Computed values

Mg2SSe (11-20) surface (space group P3m1, trigonal), film 10.4 angstroms in thickness; PBEsol; electron affinity 3.37 eV
Ta3Ga2 (space group P4/mbm), Pb substituting for Ga, 1 in 12; PBEsol; density of states within about 0.4 eV of the Fermi level 0.365 states/eV per atom
YNaF4 (space group R-3m, rhombohedral); vdW-DF; formation energy -3.92 eV per atom [lab value: YNaF4 (alloy, P-6): formation enthalpy -2311 kJ/mol, or -3.992 eV/atom (298 K, oxide melt solution calorimetry)]
1T-VTe2 (space group P-3m1); optB86b-vdW (remark: doubtful: it includes the strain energy of another functional's geometry); formation energy -0.29 eV per atom
Ge2N2O (110) surface (space group Cmc21, orthorhombic), film 4.9 angstroms in thickness; PBEsol; surface energy 1.38 J/m²
Cd2SeS (space group P-4m2, tetragonal); PBEsol (remark: doubtful); static dielectric constant 11.7
Al2GaInN4 (space group P3m1, trigonal); PBE; volume 12.2 Å³ per atom
AlVO3 (0001) surface (space group R-3, rhombohedral), film 9.1 angstroms in thickness; PBE; work function 3.12 eV
ZrP2 (010) surface (space group Pnma, orthorhombic), film 5.2 angstroms in thickness; PBE (remark: doubtful: it includes the strain energy of another functional's geometry); surface energy 1.28 J/m²
Co2La2O3Se2 (space group I4/mmm, tetragonal); HSEsol (remark: not the ground state); net magnetic moment 0.67 μB per atom
Si2Ge5C (space group P-42m, tetragonal); revPBE; density of states within about 0.4 eV of the Fermi level 0.099 states/eV per atom
NbTiO4 (space group I-4m2, tetragonal); LDA; net magnetic moment 0.06 μB per atom
Na (space group Pm-3n), (001) surface, 4.1 Å film; PBE; density of states within about 0.2 eV of the Fermi level 0.985 states/eV per atom
Cs6Cl5Br (space group Cmmm, orthorhombic), Se on the Cl site (SeCl) (site 2 of 3), Se doping level: 20%; PBEsol (remark: doubtful: the moment doesn't fit the electron count, so bands are partly filled on this k-mesh); net spin moment of the cell 0.667 μB; largest spin moment on one atom 0.246 μB
Al3Ir (11-20) surface (space group R-3m, rhombohedral), film 4.3 angstroms in thickness; PBEsol (remark: doubtful); density of states within about 0.2 eV of the Fermi level 0.679 states/eV per atom
Al4TeSe2S (space group P3m1, trigonal), As on the Se site (AsSe) (site 2 of 2), 1 in every 8 substituted; PBE+D3(BJ) (remark: doubtful: the moment doesn't fit the electron count, so bands are partly filled on this k-mesh); net spin moment of the cell 0.557 μB; largest spin moment on one atom 0.062 μB